DFT results

TaN in I4_1md, -1.5% (110) biaxial strain / PBE / atomic volume: 11 Å^3/atom [measured: unstrained TaN (P6/mmm): volume = 11.28 Å³/atom (diffraction)]
WMoO6 in P21/m, +2% biaxial strain in the (001) plane / LDA / atomic volume: 14 Å^3/atom
TaWSe4 in P-3m1, +1.6% uniaxial strain along [1-100] / PBE+D3(BJ) / atomic volume: 21 Å^3/atom
HgPtAs in P4/nmm, at 1.5 GPa / PET-OMAD-S (machine-learned potential) / atomic volume: 18 Å^3/atom
ordered CdSe0.5Te0.5 in P3m1 / PBEsol / atomic volume: 31 Å^3/atom
ordered Si0.5Ge0.5 in P2_1/m, -1.2% (001) biaxial strain / PBE / atomic volume: 22 Å^3/atom
Co2HfSi2 in I4/mmm, at 12 GPa / PBE / atomic volume: 13 Å^3/atom
ordered Mg0.75Zn0.25S in P-6m2 / PBE / atomic volume: 22 Å^3/atom
Ge2STe in Cm / PBE / atomic volume: 25 Å^3/atom
TaMnB2 in Amm2 / PBEsol / atomic volume: 10 Å^3/atom
CdZnSe2 in P3m1 / PET-OMat-S (machine-learned potential) / atomic volume: 27 Å^3/atom
LaCu2Si2 in I4/mmm, +1.5% [110] uniaxial strain / r2SCAN / atomic volume: 17 Å^3/atom
EuGa2S2Se2 in Pm, +3% (001) biaxial strain / PET-OMat-S (machine-learned potential) / atomic volume: 27 Å^3/atom
AgLiClBr in P3m1 / PET-OMat-S (machine-learned potential) / atomic volume: 26 Å^3/atom
ZrTaMn in Imma / SevenNet-0 (machine-learned potential) (remark: doubtful: it relaxed to a cell whose proportions differ from the given one's by over 8%) / atomic volume: 17 Å^3/atom
BaCd3Te4 in Pm-3m / PBE / atomic volume: 34 Å^3/atom